| Compound | Symmetry | Case | experiment | Functional | Remark | Result |
|---|---|---|---|---|---|---|
| Cr2Al | P-3m1, no. 164 | parallel (FM) spin order | Cr2Al (I4/mmm): density 5.633 g/cm³ (X-ray) | GGA-PBEsol | - | cell parameter a 4.058 Å; cell length c 2.525 Å; ρ_calc 6.040 g/cm^3; mean nearest-neighbour (NN) spacing 2.450 Å |
| SO2 | Aea2 | -1% uniaxial strain along [010] | SO2 (Aea2): a = 6.07, b = 5.94, c = 6.14 Å (143 K, diffraction, on the paper's own axes); unstrained SO2 (phase not stated): density 1.928 g/cm³ (82 K) | HSE06+D3 | - | cell parameter a 6.121 Å; b-axis length 5.895 Å; cell length c 6.290 Å; ρ_calc 1.874 g/cm^3; mean nearest-neighbour (NN) spacing 1.423 Å; shortest S nearest-neighbour distance 1.423 Å |
| Li4Tl2Al2Se3S5 | P1, no. 1 | - | - | GGA-PBEsol | - | cell parameter a 6.823 Å; b-axis length 6.839 Å; cell length c 8.147 Å; ρ_calc 4.055 g/cm^3; mean nearest-neighbour (NN) spacing 2.365 Å |
| C10H12P2 | P-1, no. 2 | - | - | r2SCAN+D3(BJ) | doubtful: two programs disagree under rVV10 | cell parameter a 6.638 Å; b-axis length 7.661 Å |
| BaSi2 | P4332 | at 4.5 GPa | BaSi2 (SrSi2 type, P4332) at ambient pressure: a = 6.715 Å; BaSi2 (orthorhombic BaSi2 type, Pnma) at ambient pressure: density 3.68 g/cm³ | HSE | - | cell parameter a 6.563 Å; ρ_calc 4.547 g/cm^3; mean nearest-neighbour (NN) spacing 2.693 Å; shortest Ba nearest-neighbour distance 3.301 Å; maximum distance from Ba to its first-shell neighbors 3.336 Å; ΔV/V0 -6.475 % |
| C2H8ClNOGe | P-1, no. 2 | - | - | HSE06+D3 | - | cell parameter a 5.849 Å; b-axis length 6.551 Å; cell length c 8.979 Å; ρ_calc 1.764 g/cm^3; mean nearest-neighbour (NN) spacing 1.312 Å; shortest H nearest-neighbour distance 1.089 Å |
| Pb2Sn2MgS5 | R3m | at 6 GPa | - | r²SCAN | - | cell parameter a 3.941 Å; cell length c 49.33 Å; ρ_calc 6.279 g/cm^3; mean nearest-neighbour (NN) spacing 2.768 Å; shortest S nearest-neighbour distance 2.621 Å; maximum distance from S to its first-shell neighbors 2.921 Å |
| V5Ru4Co | P4/mmm, no. 123 | (001)-plane biaxial strain: -1.5% | - | r²SCAN | - | cell parameter a 2.949 Å; cell length c 15.03 Å; ρ_calc 9.124 g/cm^3; mean nearest-neighbour (NN) spacing 2.552 Å; shortest Co nearest-neighbour distance 2.512 Å; maximum distance from Co to its first-shell neighbors 2.949 Å |
| Mn3B7O13Br | F-43c, no. 219 | parallel (FM) spin order | - | GGA-PBEsol | - | cell parameter a 12.23 Å; ρ_calc 3.841 g/cm^3; mean nearest-neighbour (NN) spacing 1.599 Å |
| PtNO2F6 | Cmmm | at 2 GPa | - | r2SCAN+D3(BJ) | - | cell parameter a 6.332 Å; b-axis length 6.782 Å; cell length c 5.464 Å; ρ_calc 5.025 g/cm^3; mean nearest-neighbour (NN) spacing 1.669 Å; shortest O nearest-neighbour distance 1.130 Å |
| HfZr2S3Te3 | Cm, no. 8 | at 6 GPa | - | r2SCAN+D3(BJ) | - | cell parameter a 19.13 Å; b-axis length 3.653 Å; cell length c 6.067 Å; ρ_calc 6.594 g/cm^3; mean nearest-neighbour (NN) spacing 2.608 Å; shortest Hf nearest-neighbour distance 2.453 Å |
| Ti3TaC3 | Cmcm, no. 63 | (010)-plane biaxial strain: -1.6% | - | r²SCAN | - | cell parameter a 8.572 Å; b-axis length 8.719 Å; cell length c 4.258 Å; ρ_calc 7.527 g/cm^3; mean nearest-neighbour (NN) spacing 2.103 Å; shortest Ta nearest-neighbour distance 2.141 Å |
| Ta3Ru4Cu | Pmmm, no. 47 | -1% strain applied along the [001] axis | - | r²SCAN | - | cell parameter a 3.250 Å; b-axis length 4.320 Å; cell length c 8.560 Å; ρ_calc 13.96 g/cm^3; mean nearest-neighbour (NN) spacing 2.625 Å; shortest Ta nearest-neighbour distance 2.547 Å |
| Tl2AsBi | I-42d, no. 122 | - | - | r²SCAN | - | cell parameter a 6.607 Å; cell length c 13.06 Å; ρ_calc 8.071 g/cm^3; mean nearest-neighbour (NN) spacing 2.795 Å; shortest Bi nearest-neighbour distance 2.973 Å; maximum distance from Bi to its first-shell neighbors 2.973 Å |
| GeAs2Te4 | R-3m, no. 166 | (0001)-plane biaxial strain: -1% | unstrained GeAs2Te4 (trigonal, R-3m): a = 4.083, c = 40.38 Å, density 6.26 g/cm³ (X-ray density) | r2SCAN+rVV10 | - | cell parameter a 4.048 Å; cell length c 40.76 Å; ρ_calc 6.311 g/cm^3; mean nearest-neighbour (NN) spacing 2.864 Å; shortest Te nearest-neighbour distance 2.819 Å; maximum distance from Te to its first-shell neighbors 2.992 Å |
| Ca6SnSiO2 | P4/mmm, no. 123 | (110)-plane biaxial strain: -2.4% | - | r²SCAN | - | cell parameter a 6.703 Å; cell length c 4.648 Å; ρ_calc 3.335 g/cm^3; mean nearest-neighbour (NN) spacing 2.536 Å; shortest Si nearest-neighbour distance 3.240 Å; maximum distance from Si to its first-shell neighbors 3.352 Å |
| In2Bi2Se5 | P-3m1 | - | - | r2SCAN+rVV10 | - | cell parameter a 4.167 Å; cell length c 16.29 Å; ρ_calc 7.067 g/cm^3; mean nearest-neighbour (NN) spacing 2.881 Å |
| InAl5P2Sb4 | Cm, no. 8 | - | - | r²SCAN | - | cell parameter a 18.52 Å; b-axis length 4.241 Å; cell length c 8.519 Å; ρ_calc 4.077 g/cm^3; mean nearest-neighbour (NN) spacing 2.521 Å; ∠(a, c) of the conventional cell 103.6 ° |
| DyAgCu4 | F-43m, no. 216 | (111)-plane biaxial strain: -1% | unstrained DyAgCu4 (AuBe5 type, F-43m): a = 7.112 Å (powder, X-ray diffraction) | GGA-PBEsol | - | cell parameter a 7.007 Å; ρ_calc 10.13 g/cm^3; mean nearest-neighbour (NN) spacing 2.597 Å; shortest Ag nearest-neighbour distance 2.888 Å; maximum distance from Ag to its first-shell neighbors 3.064 Å; lattice strain perpendicular to the (111) planes 1.007 % |
| CdI2-type silicon disulfide | P-3m1, no. 164 | - | SiS2 (Ibam): density 2020 kg/m³ (298 K) | r2SCAN+D3(BJ) | - | cell parameter a 3.275 Å; cell length c 5.850 Å; ρ_calc 2.818 g/cm^3; mean nearest-neighbour (NN) spacing 2.301 Å |
| CdZn4Se3Te2 | Cm, no. 8 | (001)-plane biaxial strain: +0.8% | - | HSE | - | cell parameter a 14.05 Å; b-axis length 4.240 Å; cell length c 10.36 Å; ρ_calc 5.394 g/cm^3; mean nearest-neighbour (NN) spacing 2.539 Å; shortest Se nearest-neighbour distance 2.489 Å |
| VNi7 | Fm-3m, no. 225 | - | - | GGA-PBEsol | - | cell parameter a 6.966 Å; ρ_calc 9.076 g/cm^3; mean nearest-neighbour (NN) spacing 2.463 Å; shortest Ni nearest-neighbour distance 2.463 Å; maximum distance from Ni to its first-shell neighbors 2.463 Å |
| D0a NbNi3 | - | - | a = 4.26, b = 5.116, c = 4.565 Å (diffraction, on the paper's own axes) | r²SCAN | - | cell parameter a 4.215 Å; b-axis length 5.064 Å; cell length c 4.512 Å; ρ_calc 9.276 g/cm^3; mean nearest-neighbour (NN) spacing 2.503 Å |
| Zn2HgN6F6 | C2/m, no. 12 | - | - | r2SCAN+rVV10 | - | cell parameter a 5.712 Å; b-axis length 9.875 Å; ρ_calc 4.043 g/cm^3; mean nearest-neighbour (NN) spacing 1.690 Å; ∠(a, c) of the conventional cell 93.98 ° |